First-principles data

- HfS (I4$_1$md): BEEF-vdW average volume per atom 17.2 A^3/atom
- ordered Ga$_{0.4}$Al$_{0.2}$In$_{0.4}$As (R3m): GGA-PBEsol (remark: without LO-TO splitting) highest Γ-point phonon frequency 360 cm⁻¹
- Pb2CuZnO4 (P4/mmm): r²SCAN D(E) averaged from about 0.2 eV below to about 0.2 eV above E$_F$ 0.104 states/eV per atom
- BaAuZnIn (R3m): GGA-PBEsol calculated band gap 0.00 eV
- L12 Rh$_3$Ta: PBEsol+SOC average volume per atom 14.2 A^3/atom; vs expt.: volume 14.38 Å³/atom (diffraction)
- Ir$_2$WV (Cmmm): GGA-PBEsol VRH Poisson's ratio 0.282, speed of sound (longitudinal, polycrystalline) 5.543 km/s, polycrystalline shear wave velocity 3.054 km/s, Debye temperature from elastic constants 418.9 K
- Fe$_2$LaGe$_2$ (I4/mmm): TASK D(E) averaged from about 0.2 eV below to about 0.2 eV above E$_F$ 0.657 states/eV per atom
- Ag$_2$CuCoPb$_4$N$_2$ (I4/mmm): GGA-PBEsol (remark: doubtful: two programs disagree under PBEsol) average volume per atom 19.5 A^3/atom
- Ga5As4Sb (I-4): r²SCAN E$_{form}$ -0.40 eV/atom
- AgYO$_2$ (P6$_3$/mmc), pressurized to 8 GPa: GGA-PBEsol static relative permittivity 10.0
- WV$_2$Si$_6$ (C222): PET-MAD-S 1.6 (machine-learned potential) Hill shear modulus 158.0 GPa, aggregate Young's modulus Y (VRH) 369.0 GPa, VRH Poisson's ratio 0.168, speed of sound (longitudinal, polycrystalline) 7.739 km/s, polycrystalline shear wave velocity 4.890 km/s, Debye temperature from elastic constants 686.9 K
- K$_2$RbP (Fm$\bar{3}$m): GGA-PBEsol E$_{form}$ -0.18 eV/atom
- CuRuAl$_2$ (Fm$\bar{3}$m): PET-OMat-S (machine-learned potential) compression modulus 159 GPa
- AuCuTe$_2$ (P3m1): SevenNet-l3i5 (machine-learned potential) average volume per atom 27.3 A^3/atom
- GaAl4As2N3 (C2), on the lattice of GaAl4P2N3: HISS+SOC calculated band gap 2.06 eV
- ZrSi$_2$ (Cmmm): r2SCAN+rVV10 D(E) averaged from about 0.2 eV below to about 0.2 eV above E$_F$ 0.292 states/eV per atom, ΔE relative to Cmcm 102.9 meV/atom